Simulation summary

crystal; space group; case; measured; functional; remark; result
WSeTe; -; isolated sheet, in-plane strain: +2%, biaxial; -; Stillinger-Weber (force field); without LO-TO splitting; highest zone-center phonon 344 cm⁻¹
Cs2Li2SiO4; P-1, no. 2; -2.4% equibiaxial strain in (100); -; DFT (PBE); -; volume 16.1 Å³ per atom
Sc3AlN4; P-43m; +0.75% uniaxial strain along [110]; -; DFT (PBEsol); -; "hole mass (harmonic mean over directions) 1.934 m_e; energy relative to the unstrained cell 0.284 meV/atom; uniaxial stress, positive in tension 0.995 GPa"
Ca2ZrPbO6; P4/mmm, no. 123; -; -; rSCAN; -; electron effective mass 0.32 electron masses
FeNiO2; P2/m, no. 10; -; -; DFT (PBE); -; formation energy -0.75 eV per atom
dyscrasite (Ag3Sb); Pmm2, no. 25; ε_[100] = -0.8%, uniaxial; unstrained Ag3Sb (Pmm2): volume = 18.69 Å³/atom (diffraction); DFT (PBEsol); -; volume 18.8 Å³ per atom
cubic gallium monoarsenide; -; -0.8% equibiaxial strain in (001); unstrained GaAs (F-43m): volume = 22.59 Å³/atom (diffraction); DFT (PBE); -; volume 23.5 Å³ per atom
Nb; Im-3m; +2% biaxial strain in the (001) plane; -; optB88-vdW; -; "density of states within about 0.2 eV of the Fermi level 1.555 states/eV per atom; mean Fermi velocity 5.367 10⁵ m/s; mean in-plane stress, positive in tension 3.828 GPa"
Hf2AgCd; P4mm, no. 99; -1.5% equibiaxial strain in (001); -; DFT (PBE); -; "lattice constant a 3.151 Å; lattice constant c 8.332 Å; density 11.58 g/cm³; mean distance to the nearest neighbour 2.995 Å; shortest distance from Ag to its first shell of neighbours 2.951 Å; longest distance from Ag to its first shell of neighbours 3.151 Å"
HfSSe; -; isolated sheet; -; DFT (LDA); -; electron affinity 5.30 eV
In3Ga2Al3N8; P3m1, no. 156; -; -; DFT (PBE); -; "lattice constant a 3.310 Å; lattice constant c 21.69 Å; density 5.462 g/cm³; mean distance to the nearest neighbour 1.975 Å"
SmFe2Sb2; I4/mmm, no. 139; -; -; DFT (PBE); -; "lattice constant a 4.014 Å; lattice constant c 13.49 Å; density 7.729 g/cm³; mean distance to the nearest neighbour 2.755 Å"
NaSbBr4; -; isolated sheet; -; PW91; -; electron effective mass 0.47 electron masses
SiO2 (silicon(IV) oxide); P6222, no. 180; -1.5% equibiaxial strain in (10-10); unstrained SiO2 (β-quartz, P6222): a = 5, c = 5.5 Å, density = 2.53 g/cm³; DFT (PBEsol); -; "lattice constant c 5.483 Å; density 2.436 g/cm³; mean distance to the nearest neighbour 1.611 Å; shortest distance from O to its first shell of neighbours 1.608 Å; longest distance from O to its first shell of neighbours 1.613 Å; strain normal to the (10-10) plane 1.547 %"
SnS2 (stannic sulfide); -; isolated sheet; -; TPSS; -; electron effective mass 0.38 electron masses
InGaN2; P3m1, no. 156; under biaxial strain of +1.5% in the (10-10) plane, other dimensions fixed; -; DFT (PBE); -; "mean distance to the nearest neighbour 2.035 Å; shortest distance from Ga to its first shell of neighbours 1.968 Å; longest distance from Ga to its first shell of neighbours 2.076 Å"
CrPC; R-3m, no. 166; -; -; DFT (PBE); -; calculated band gap 0.00 eV
MoSTe; P-3m1, no. 164; +1.5% equibiaxial strain in (0001); -; PBE+D3(BJ); -; strain normal to the (0001) plane -0.606 %
In3Te2S; P-3m1, no. 164; -1.5% equibiaxial strain in (0001); -; DFT (r2SCAN); -; volume 27.3 Å³ per atom
CSi5; I-4m2, no. 119; +1.5% shear deformation between [100] and [001]; -; GFN1-xTB (tight binding); -; "density of states within about 0.2 eV of the Fermi level 0.048 states/eV per atom; energy relative to the unstrained cell 0.911 meV/atom; shear stress 1.091 GPa"
CuFe2Se4; Fd-3m, no. 227; -; -; SevenNet-l3i5 (machine-learned potential); -; lowest optical phonon at the zone centre (negative if imaginary) -89.46 cm⁻¹
hcp Cd; P63/mmc; -; -; PBE+D3(BJ); -; "density of states within about 0.2 eV of the Fermi level 0.242 states/eV per atom; mean Fermi velocity 13.33 10⁵ m/s"
BaSr2MgGe2O8; P-3m1, no. 164; under biaxial strain of -4.5% in the (0001) plane, other dimensions fixed; -; DFT (PBE); doubtful; "hole mass (harmonic mean over directions) 1.446 m_e; energy relative to the unstrained cell 42.13 meV/atom"
In3GaTe2Se2; P3m1, no. 156; under biaxial strain of +2.4% in the (0001) plane, other dimensions fixed; -; HSE06@PBE; doubtful: a single step from semilocal orbitals may not be sound here; calculated band gap 0.39 eV
GeCdZn4O6; R3, no. 146; -; -; DFT (LDA); doubtful; electron effective mass 2.00 electron masses
Cd3ZnS4; P-43m, no. 215; -; -; DFT (PBEsol); -; bulk modulus 65 GPa
kagome FeSn; P6/mmm; -; volume = 18.15 Å³/atom (diffraction); DFT (PBE); not the ground state; volume 18.0 Å³ per atom
SnSSe; -; isolated sheet, in-plane strain: +4.8%, biaxial; -; DFT (PBEsol); -; "energy relative to the unstrained cell 43.34 meV/atom; mean in-plane stress, positive in tension 3.253 N/m"
Ge3Si3N8; R-3m, no. 166; +1% equibiaxial strain in (0001); -; DFT (PBE); -; "lattice constant a 5.748 Å; lattice constant c 13.98 Å; density 5.157 g/cm³; mean distance to the nearest neighbour 1.919 Å; shortest distance from Ge to its first shell of neighbours 1.910 Å; longest distance from Ge to its first shell of neighbours 1.989 Å"
cubic strontium titanium trioxide; -; +2% equibiaxial strain in (001); unstrained SrTiO3 (cubic perovskite, Pm-3m): highest zone-centre phonon = 546.1 cm⁻¹ (single crystal, 300 K, FTIR reflectivity); DFT (PBE); without LO-TO splitting; highest zone-center phonon 507 cm⁻¹
Sn3ZnO4; P-1, no. 2; -; -; B3LYP; doubtful: it includes the strain energy of another functional's geometry; energy relative to the Pmm2 order with 35% unlike pairs -9.017 meV/atom
BaMnSb2; I4/mmm, no. 139; under 1 GPa; -; PBE+U; -; magnetic moment 0.00 μB per atom